First-principles data

Task: estimate the MACE-MPA-0 (machine-learned potential) result for BiHf2Sb3 (Fmm2).
Answer: volume 24.6 Å3/atom

Task: estimate the rVV10 result for C5H4N2S2 (P2_1/m).
Answer: volume 11.8 Å3/atom

Q: What does r²SCAN give for Au2MgY (P6_3/mmc)?
A: The volume is 21.0 Å3/atom.

Task: estimate the r²SCAN result for ordered KZn1.5Cd2.5PAs2 (Fmm2).
Answer: volume 24.2 Å3/atom

Task: estimate the GGA-PBEsol result for MgO5V2 (Cmcm) (under 9 GPa pressure).
Answer: volume 11.7 Å3/atom

Q: What does GGA-PBEsol give for HfMnC (P-62m) (-1.6% biaxial strain in the (0001) plane)?
A: The volume is 10.6 Å3/atom.

Q: What does TM give for V3W2Al (P4/mmm)?
A: The volume is 14.4 Å3/atom.

Q: What does GGA-PBEsol give for AlBa2Ni (R3m)?
A: The volume is 34.7 Å3/atom.

Q: What does PET-OMAD-S (machine-learned potential) give for GeInLi2Sr (I4mm)?
A: The volume is 23.5 Å3/atom.

Q: What does r²SCAN give for CGe3Si2Sn2 (Cmm2)?
A: The volume is 21.3 Å3/atom.

Q: What does GGA-PBEsol give for MnN (I4/mmm) (biaxially strained by +1% in the (100) plane)?
A: The volume is 8.6 Å3/atom.

Task: estimate the PET-OMAD-S (machine-learned potential) result for L12 Al3Nb.
Answer: volume 15.5 Å3/atom

Q: What does r²SCAN give for CaGeO6P2 (R-3) (remark: doubtful: the cell's symmetry or starting geometry may have kept it from a lower structure)?
A: The volume is 13.7 Å3/atom.

Experiment gives CoSe (P63/mmc) a volume of 15.12 Å³/atom (diffraction).
Task: estimate the MACE-MPA-0 (machine-learned potential) result for CoSe (I4/m).
Answer: volume 16.5 Å3/atom

Task: estimate the HSE03 result for Ag4Ba2InSi3 (P-4m2).
Answer: volume 23.2 Å3/atom

Q: What does GGA-PBEsol give for PtLi7 (Fm-3m) (+2% biaxial strain in the (001) plane)?
A: The volume is 15.2 Å3/atom.

Task: estimate the MACE-MPA-0 (machine-learned potential) result for Cu7Si2 (P-3m1) (under 6 GPa pressure).
Answer: volume 11.6 Å3/atom

Task: estimate the HSE result for ordered Fe7Al0.5Ga0.5 (Cmmm) (remark: doubtful).
Answer: volume 12.7 Å3/atom

Task: estimate the r²SCAN+rVV10 result for GaInO6ScTi (R3).
Answer: volume 11.1 Å3/atom

Q: What does PET-OMAD-S (machine-learned potential) give for ordered NbMo0.5W0.5PtAl5 (Fmm2) (under 5 GPa pressure)?
A: The volume is 14.7 Å3/atom.

Q: What does HSE give for CaIrPb2 (Cmcm) (+2% biaxial strain in the (001) plane)?
A: The volume is 24.5 Å3/atom.

Q: What does MACE-MPA-0 (machine-learned potential) give for Hf2AuAl (I4/mmm)?
A: The volume is 18.8 Å3/atom.

Task: estimate the MS1 result for CoInPd2 (P4/mmm).
Answer: volume 15.3 Å3/atom

Task: estimate the r²SCAN result for IrO6Sc3 (R-3).
Answer: volume 11.8 Å3/atom

In the lab, C18H10Cl2 (P-1) at ambient pressure shows a volume of 10.80 Å³/atom (293 K, diffraction).
Task: estimate the HSE06+D3 result for C18H10Cl2 (P-1) (under 1 GPa pressure).
Answer: volume 10.0 Å3/atom

Task: estimate the PET-OMAD-S (machine-learned potential) result for InGaPAs (Pmm2).
Answer: volume 24.0 Å3/atom

Q: What does GGA-PBEsol give for CdGeMn (P4/nmm)?
A: The volume is 16.2 Å3/atom.

Measurements on unstrained Sb2Se2Te (R3m) find a volume of 28.79 Å³/atom (diffraction).
Task: estimate the HSE06+D3 result for Sb2Se2Te (R-3m) (uniaxial [0001] strain of -1%).
Answer: volume 28.5 Å3/atom

Task: estimate the vdW-DF2 result for Al2S4Sr (I422).
Answer: volume 25.1 Å3/atom

Task: estimate the GFN1-xTB (tight binding) result for C5NbSi4 (R3m).
Answer: volume 11.8 Å3/atom

Q: What does r²SCAN give for GaAl3P2As2 (Amm2)?
A: The volume is 21.6 Å3/atom.

Task: estimate the MACE-MPA-0 (machine-learned potential) result for AgCu6Ni (Pmm2) (biaxially strained by -1% in the (010) plane).
Answer: volume 12.5 Å3/atom